Computed values

cubic Na3SbSe4 was studied in GW (G0W0 from PBE), where its calculated band gap equals 2.09 eV.

fluorite MgF2 was studied in vdW-DF-cx, where its calculated band gap equals 6.25 eV. In the lab, MgF2 (P42/mnm) shows a band gap of 12.4 eV (reflectance).